Q: What does DFT-HSE06 give for Cu4Cd2Ge2SeSTe6 (Cm)?
A: The calculated energy gap is 0.8 eV.

Q: What does HISS give for Zr2OsCo (No. 166) (under biaxial strain of +1.5% in the (110) plane) (remark: not the ground state)?
A: The calculated energy gap is 0.0 eV.

Q: What does DFT-HSE06 give for Ga5AlAs2Sb4 (No. 5)?
A: The calculated energy gap is 1.0 eV.

Task: estimate the DFT (LDA) result for zinc peroxide (ZnO2) (No. 205).
Answer: calculated energy gap 2.1 eV
Experimentally, ZnO2 (Pa-3) has a band gap of 4.6 eV (nanostructure, optical absorption).

Task: estimate the DFT-PBEsol result for SnCu3O4 (No. 42).
Answer: calculated energy gap 0.0 eV

Q: What does DFT-r2SCAN give for Zr3NiLiCuAl3 (No. 190) (at a pressure of 12 GPa)?
A: The calculated energy gap is 0.0 eV.

Q: What does GLLB-SC give for cadmium aluminum selenide (CdAl2Se4) (No. 82) (in the unit cell of CdAl2S4)?
A: The calculated energy gap is 3.8 eV.
When unstrained CdAl2Se4 (I-4) is measured, the band gap is 3.08 eV (13 K, optical energy gap).

Task: estimate the DFT-HSE06 result for Y4Ti3O12 (No. 148) (in the unit cell of La4Ti3O12).
Answer: calculated energy gap 4.2 eV

Q: What does optPBE-vdW give for GdPd2Si2 (I4/mmm)?
A: The calculated energy gap is 0.0 eV.

Q: What does HSEsol give for Nb3Ni2 (No. 194) (+3.38% [11-20]/[0001] shear strain)?
A: The calculated energy gap is 0.0 eV.

Q: What does DFT-r2SCAN give for Na2ZrSeO6 (R-3)?
A: The calculated energy gap is 2.4 eV.

Task: estimate the MS1 result for Ga4B3As7 (No. 160) (under biaxial strain of -1% in the (0001) plane).
Answer: calculated energy gap 0.7 eV

Task: estimate the DFT-HSE06 result for In4GaScN6 (Pmm2).
Answer: calculated energy gap 1.5 eV

Task: estimate the DFT-r2SCAN result for Ba2Al2O5 (Immm).
Answer: calculated energy gap 2.9 eV

Q: What does DFT-r2SCAN give for MnAg2 (C2/m) (+1% biaxial strain in the (010) plane)?
A: The calculated energy gap is 0.0 eV.

Q: What does HSE06+D3(BJ) give for C16H4Cl4N4 (No. 2) (+1% (010) biaxial strain, out-of-plane dimension fixed)?
A: The calculated energy gap is 2.3 eV.